Crystal, Space group, Theory, Volume [Å³/atom], measured
As5 Ga6 In2 N3, "Pm, no. 6", PET-MAD-S 1.6 (machine-learned potential), 18.9, -
ScInSiGeO7, P1, LDA, 11.9, -
NiSBr, Pmmn, rev-vdW-DF2, 19.9, -
In3P2As, P3m1, PET-OMat-S (machine-learned potential), 27.5, -
zinc-blende AlAs, -, r2SCAN, 22.9, volume = 22.67 Å³/atom (diffraction)
ThS, Fm-3m, PBEsol, 22.6, volume = 22.93 Å³/atom (diffraction)
Hf1 O8 Ti2 V1, "P2, no. 3", PET-OMat-S (machine-learned potential), 12.3, -
Mo1 O10 Sn2 W1, "Pm, no. 6", r2SCAN+SOC, 15.9, -